Calculations on hexagonal La2O3 [#191] with DFT-PBE yield a volume per atom of 23.1 Å³/atom. In experiments on La2O3 (Ia-3), the volume is 18.62 Å³/atom (diffraction).

With DFT-PBE, we obtain for orthorhombic Co5Fe5V2Y [#44] a volume per atom of 12.6 Å³/atom.

Calculations on cubic PtRbCsCl6 [#216] (at p = 2 GPa) with DFT-PBE yield a volume per atom of 27.3 Å³/atom.

Calculations on monoclinic ordered Ga0.5Al0.5As [#8] (R3m-ordered) with DFT-PBE yield a volume per atom of 23.6 Å³/atom.